First-principles data

crystal & space group & method & computed band gap [eV] & experiment \\
\hline
AgScP2S6 & P-31c & HSE06+D3 & 2.9 & - \\
rhombohedral B$_3$O$_3$N & R32 & DFT-HSE06 & 6.1 & - \\
Na3NbO4 & C2/c & DFT-HSE06 & 5.7 & - \\
tetragonal HgZnGeS$_4$ & I$\bar{4}$ & TASK & 2.5 & - \\
Wadsley–Roth Nb$_{12}$WO$_{33}$ & - & DFT-HSE06 & 3.5 & - \\
monoclinic Cs$_2$Li$_2$HfO$_4$ & C2/m & DFT-HSE06 & 4.8 & - \\
In3GaS4 & Pm & DFT-HSE06 & 2.1 & - \\
monoclinic CsRb$_2$Hf$_3$Ge$_3$TaO$_{16}$ & Cm & r2SCANh & 5.4 & - \\
wurtzite BeTe & - & HSE06+D3 & 2.8 & BeTe (F-43m): band gap = 2.8 eV (indirect) \\
tetragonal AcMg$_2$Si$_2$ & P4/mmm & DFT-r2SCAN & 0.0 & - \\
InI3 & Fddd & DFT-r2SCAN & 1.9 & InI3 (P21/c): band gap = 2.71 eV (powder, diffuse reflectance) \\
cubic CdTe & Pa$\bar{3}$ & DFT-HSE06 & 0.9 & CdTe (phase not stated): band gap = 1.5 eV (unstressed) \\
monoclinic Bi$_3$Co$_2$NbO$_9$ & Pc & r2SCAN+U & 2.5 & - \\
GeSiS3 & P21/c & DFT-HSE06 & 2.9 & - \\
tetragonal BeGeAs$_2$ & I$\bar{4}$2d & DD-r2SCANH with spin-orbit coupling & 1.2 & - \\
trigonal NiSeS & P3m1 & r2SCAN+rVV10 & 0.0 & - \\
copper zinc titanium sulfide Cu2ZnTiS4 & P-42m & HSEsol & 2.1 & - \\
BaOs4Si4 & I4/m & DFT-r2SCAN & 0.0 & - \\
BaY4Ge3Si2O17 & P-1 & DFT-HSE06 & 5.7 & - \\
monoclinic Be$_2$B$_2$O$_5$ & Cc & DFT-r2SCAN & 7.4 & - \\
PbCrO4 & I41/a & DFT-HSE06 & 2.7 & PbCrO4 (P21/c): band gap = 2.3 eV \\
AgInSi2AsP3 & P1 & DFT-r2SCAN & 1.2 & - \\
orthorhombic TeSeO$_4$ & Pnma & DFT-HSE06 & 4.5 & - \\
Nb3Te4 & P63/m & r2SCAN+rVV10 & 0.0 & band gap = 0 eV (Nb3Te4 type, a metal, no gap) \\
orthorhombic Mo$_3$C$_2$ & Pmn2$_1$ & DFT-r2SCAN & 0.0 & Mo3C2 (complex hexagonal, P63/mmc): band gap = 0 eV (a metal, no gap) \\
trigonal BaPbBiAsF$_4$ & P3m1 & DFT-HSE06 & 1.3 & - \\
tetragonal Be$_3$SiSb$_2$Te$_2$ & P$\bar{4}$m2 & r2SCAN+rVV10 & 1.1 & - \\
monoclinic AgAuAs$_2$Te$_2$ & C2 & DFT-HSE06 & 0.9 & - \\
rhombohedral BaCo(SO$_4$)$_2$ & R$\bar{3}$ & DFT-HSE06 & 5.0 & - \\
trigonal MoSeS & P$\bar{3}$m1 & TASK & 1.0 & MoSeS (P3m1): optical gap = 1.68 eV (film, 1 layer, photoluminescence) \\
rhombohedral Li$_3$Zr$_3$TiNi$_4$In$_3$Pb & R3m & DFT-HSE06 & 0.6 & - \\
cubic LiZr$_4$Rh$_4$Cu$_3$Sn$_4$ & P$\bar{4}$3m & r2SCAN+rVV10 & 0.0 & - \\